Simulation summary

Task: estimate the PBEsol result for an ultrathin sheet of SnBi₂Te₄.
Answer: average nearest-neighbor distance ⟨dNN⟩ 3.079 Å, vertical height h between the lowest and highest atoms 11.16 Å, a-axis lattice constant 4.374 Å and mean bond length between the Bi site and its 6 nearest neighbours 3.143 Å

Task: estimate the PBEsol result for InGa₂P₃ in P3m1.
Answer: electron effective mass m* 0.09 mₑ

Task: estimate the HSE06@PBE result for ordered In₀.₅Al₀.₅N in R3m (at p = 1 GPa).
Answer: theoretical bandgap energy 1.92 eV
In experiments on In0.5Al0.5N (alloy, wurtzite, P63mc), the optical gap is 2.56 eV (film, sputtered on sapphire, degenerate n-type 10^20-10^21 cm-3, Burstein-Moss shifted).

Q: What does PBEsol give for Ni₃TeO₆ in R3 (remark: not the ground state)?
A: The E_f is -0.82 eV/atom.
Experiment gives it a formation enthalpy of -1265 kJ/mol (powder, 298 K, transpiration vapour pressure).

Q: What does PBE give for LaNbO₄ in I4₁/a (under biaxial strain of +1% in the (001) plane)?
A: The ε⊥ (normal to the (001) plane) is -0.877 %.

Q: What does r2SCAN give for TiRuO₃ in R3c?
A: The a-axis lattice constant is 4.881 Å, the length of lattice vector c is 14.94 Å, the density is 6.367 g/cm^3, the average nearest-neighbor distance ⟨dNN⟩ is 1.962 Å and the minimum Ru–neighbor distance d_min is 2.053 Å.

Q: What does GW (G0W0@PBE) give for SrMgBr₄ in P4/mmm?
A: The theoretical bandgap energy is 3.77 eV.

Q: What does r2SCAN give for CdAl₂O₄ in Fd3̄m (keeping the CdGa₂O₄ lattice)?
A: The average nearest-neighbor distance ⟨dNN⟩ is 2.021 Å and the mean bond length between the Al site and its 6 nearest neighbours is 1.994 Å.

Task: estimate the r2SCAN result for PdAu₃ in I4/mmm.
Answer: a-axis lattice constant 4.127 Å, length of lattice vector c 7.926 Å, density 17.16 g/cm^3, average nearest-neighbor distance ⟨dNN⟩ 2.861 Å, minimum first-shell distance around Pd 2.861 Å and maximum first-shell Pd–neighbour separation r_max 2.918 Å

Task: estimate the rev-vdW-DF2 result for In2NCl in Pmn21.
Answer: a-axis lattice constant 3.336 Å, b 10.40 Å, length of lattice vector c 5.026 Å, density 5.315 g/cm^3 and average nearest-neighbor distance ⟨dNN⟩ 2.374 Å

Task: estimate the PBE result for Ni₂TeCS₂ in P2₁ (under biaxial strain of +0.5% in the (001) plane).
Answer: a-axis lattice constant 5.377 Å, b 5.971 Å, length of lattice vector c 5.988 Å, density 5.565 g/cm^3, average nearest-neighbor distance ⟨dNN⟩ 2.028 Å and minimum first-shell distance around C 1.708 Å

Task: estimate the vdW-DF-C09 result for WRh in Pm3̄m.
Answer: E_f 0.39 eV/atom